GGA-PBE gives ordered In0.5Ga0.25Al0.25P0.5As0.5 (#6) (Pm atomic arrangement with 62% mixed pairs) a volume of 24.9 Å³ per atom.
GGA-PBEsol predicts that β-MoSi2 (#180) has a volume of 13.3 Å³ per atom. In the lab, MoSi2 (I4/mmm) shows a volume of 13.42 Å³/atom (diffraction).
GGA-PBEsol gives PbCdSTe (#25) a volume of 26.6 Å³ per atom.
GGA-PBE predicts that SrSc2TiO6 (#155) has a volume of 13.0 Å³ per atom.
GGA-PBEsol gives ordered InP0.875As0.125 (#146) a volume of 23.3 Å³ per atom.
PET-OMat-S (machine-learned potential) gives Fe2CoNiB2 (#28) (+1% isotropic strain within the (001) plane) a volume of 9.0 Å³ per atom.
PBE+U gives Rb3FeSn2O7 (#15) a volume of 21.9 Å³ per atom.
PBE+D3 predicts that ordered Al0.2Ga0.8As (#160) has a volume of 23.3 Å³ per atom.
PET-OMat-S (machine-learned potential) predicts that ScGeSbSe4 (#67) has a volume of 25.3 Å³ per atom.
PET-OMat-S (machine-learned potential) predicts that ilmenite-type MnSnO3 has a volume of 12.6 Å³ per atom. In experiments on it, the volume is 12.02 Å³/atom (diffraction).
GGA-PBE predicts that ordered Hf0.5Zr0.25Ti0.25O2 (#25) (uniaxial strain ε = -1.5% along [100]) has a volume of 13.6 Å³ per atom.
GGA-PBEsol predicts that Ba2NiWO6 (Fm-3m) has a volume of 12.8 Å³ per atom. In the lab, it shows a volume of 13.11 Å³/atom (diffraction).
GGA-PBEsol gives Zn2GeHfO6 (#146) (+1.6% isotropic strain within the (0001) plane) a volume of 10.8 Å³ per atom.
GGA-PBE gives ordered InP0.25As0.5Sb0.25 (#6) a volume of 30.5 Å³ per atom.
GGA-PBE predicts that ordered Ba0.5Sr0.5TiO3 (#44) has a volume of 12.8 Å³ per atom.
CHGNet 0.3.0 (machine-learned potential) predicts that NiAs-type NbS (P63/mmc) (+2% biaxial strain in the (0001) plane) has a volume of 15.9 Å³ per atom. In the lab, unstrained NbS (P63/mmc) shows a volume of 15.42 Å³/atom (diffraction).
GGA-PBE gives LuCu2Si2 (#139) a volume of 15.5 Å³ per atom.
PBE+D3(BJ) predicts that BiSbSe3 (#160) has a volume of 27.2 Å³ per atom.
optB88-vdW predicts that AlSb (F-43m) has a volume of 30.6 Å³ per atom. As measured, AlSb (F-43m) has a volume of 28.86 Å³/atom (diffraction).
revPBE predicts that AlNbO4 (#115) has a volume of 10.4 Å³ per atom.
GGA-PBE gives Bi2RuAlO6 (#123) a volume of 11.8 Å³ per atom.
GGA-PBE gives ordered BaZr0.5Ti0.5O3 (#123) (+2% isotropic strain within the (001) plane) a volume of 14.5 Å³ per atom.
PET-OMat-S (machine-learned potential) gives Gd2MnAlO6 (R-3) a volume of 11.2 Å³ per atom.
GGA-PBEsol predicts that ordered PbHf0.5Ti0.5O3 (#25) (remark: doubtful) has a volume of 13.3 Å³ per atom.